Computed values

PBE predicts that Sn2CSi9 (P3) has a volume per atom of 20 Å³ per atom.

Experiment gives BN (F-43m) a volume of 5.91 Å³/atom (diffraction). LDA gives BN (P-6m2) a volume per atom of 9 Å³ per atom.

PET-OMat-S (machine-learned potential) gives In3Al3SbP2As3 (P31m) a volume per atom of 26 Å³ per atom.

PBE gives Sn4Cu3Au (P-3m1) a volume per atom of 20 Å³ per atom.

As measured, PtGe (Pnma) has a volume of 16.08 Å³/atom (diffraction). PBEsol predicts that MnP-type PtGe has a volume per atom of 16 Å³ per atom.

PBE predicts that FeAg3 (Pm-3m) (remark: not the ground state) has a volume per atom of 17 Å³ per atom.

r2SCAN predicts that ordered In0.5Al0.5Sb (P3m1) has a volume per atom of 32 Å³ per atom.

GFN1-xTB (tight binding) predicts that SnCSi6 (Pm) has a volume per atom of 20 Å³ per atom.

MACE-MPA-0 (machine-learned potential) gives TiMo3CN (Imm2) a volume per atom of 12 Å³ per atom.

WC predicts that Ca6AsNSb2 (Fm-3m) has a volume per atom of 27 Å³ per atom.

PET-OMAD-S+D3(BJ) (machine-learned potential) predicts that Mg2Zn2SeTe3 (Pmm2) has a volume per atom of 28 Å³ per atom.

LDA predicts that Sc2Ge2SeS4 (P3m1) has a volume per atom of 20 Å³ per atom.

In the lab, NaNbO3 (R-3) shows a volume of 12.83 Å³/atom (diffraction). LDA gives ilmenite NaNbO3 a volume per atom of 12 Å³ per atom.

PET-OMat-S (machine-learned potential) predicts that ZrGe (P63/mmc) has a volume per atom of 22 Å³ per atom.

In the lab, ZrSiO4 (I41/amd) shows a volume of 10.94 Å³/atom (diffraction). PET-OMAD-S (machine-learned potential) predicts that ZrSiO4 (I41/amd) has a volume per atom of 11 Å³ per atom.

LDA gives AgMg2 (P63/mmc) a volume per atom of 19 Å³ per atom.

LDA gives BSbO4 (I-4) a volume per atom of 13 Å³ per atom.

SevenNet-0 (machine-learned potential) predicts that YGaO3 (R-3c) has a volume per atom of 11 Å³ per atom.

PBE gives Ga2NAs (P3m1) a volume per atom of 17 Å³ per atom.

PBEsol predicts that YSc2N3 (I4/mmm) has a volume per atom of 12 Å³ per atom.

In the lab, ZrO2 (P42/nmc) shows a volume of 11.16 Å³/atom (diffraction). PET-MAD-S 1.6 (machine-learned potential) predicts that ZrO2 (P42/nmc) has a volume per atom of 11 Å³ per atom.

PET-MAD-S 1.6 (machine-learned potential) gives ordered Sn0.5Ge0.5 (P63/mmc) (remark: doubtful: it relaxed to a cell whose proportions differ from the given one's by over 8%) a volume per atom of 25 Å³ per atom.

Measurements on Al2Cu (I4/mcm) find a volume of 14.96 Å³/atom (diffraction). EAM (force field) predicts that theta-Al2Cu (I4/mcm) has a volume per atom of 15 Å³ per atom.

PBEsol predicts that Ni3Bi4 (C2/m) has a volume per atom of 20 Å³ per atom.